Computed values

Within DFT-r2SCAN, Al6PN2As3 in P31m is found to have a computed E_gap (HOMO-LUMO) of 0.178 eV.
Within MACE-MPA-0 (machine-learned potential), Cs4BaNa7 in P-3m1 is found to have an average volume per atom of 62.4 Å^3/atom.
Within DFT (LDA), Pd substituting for Co in C15 TiCo2 in Fd-3m (1 in 16) is found to have a density of states within about 0.4 eV of the Fermi energy of 1.407 states/eV per atom.
Within DFT-PBE, a (11-20)-oriented film of CsRbI2 (thickness ≈ 11 Å, indexed as {110} in the underlying cubic cell) is found to have an ionization potential (IP) of 5.22 eV.
Within DFT-PBE, the (111) surface of L12 Fe3Pd in Pm-3m (4.3 Å film) (remark: doubtful) is found to have a density of states within about 0.2 eV of the Fermi energy of 1.340 states/eV per atom.
Within DFT-PBE, Ga2SeS in P63mc is found to have a computed bandgap energy of 1.15 eV.
The (11-20) surface of InGa2SbAs2 in P3m1 (6.4 Å film) was studied in DFT-r2SCAN, where its ionization potential (IP) equals 5.10 eV.
A neutral interstitial H atom (H_i) in Mg5Zn2O7 in C2/m (42-atom supercell) was studied in DFT-PBE, where its computed widest band gap in the vicinity of the Fermi level equals 2.621 eV and its computed E_gap (HOMO-LUMO) equals 0.000 eV.
Within PET-OMat-S (machine-learned potential), Be6Te5Se in Cm is found to have an incompressibility of 58 GPa.
Te substituting for Sb (next to 1 Al and 3 Ga) in GaAl2Sb2As in P3m1 (1 in 8) was studied in DFT-PBE, where its cell parameter a equals 4.312 Å, its cell parameter along the c axis equals 10.51 Å, its average distance from the dopant site to its 4 nearest neighbors equals 2.765 Å and its change in cell volume per atom equals 1.276 %.
Within DFT (LDA), SiGe3O8 in P3m1 (remark: doubtful: it includes the strain energy of another functional's geometry) is found to have an E_form of -2.06 eV/atom.
Within r²SCAN+rVV10, a neutral native O interstitial (O_i) in cubic BaSnO3 in Pm-3m (40 atoms per supercell, pure elements as reference) (remark: doubtful: it includes the strain energy of another functional's geometry) is found to have an energy of formation of 1.52 eV.
A 2D form of Sb3GaSe4Te2 was studied in DFT-PBEsol (remark: doubtful), where its conduction band minimum below the vacuum level equals 4.74 eV.
The (3 1 1) surface of fcc Cu (10.8 Å thick film) was studied in EAM (force field), where its surface energy equals 1.41 J m-2. In experiments on Cu (Fm-3m), the mean surface energy is 1.65 J/m².
A sheet of Na2InGa3O6 was studied in DFT-PBEsol (remark: doubtful: it includes the strain energy of another functional's geometry), where its mixing energy relative to isostructural InGaO2 and NaGaO2 sheets equals -94.77 meV/atom.
The (10-10) surface of wurtzite GaN in P63mc (11.2 Å film) was studied in HSE06@PBE, where its computed direct gap Eg,dir equals 2.646 eV. As measured, bulk GaN (wurtzite, P63mc) has a band gap of 3.4 eV (optical).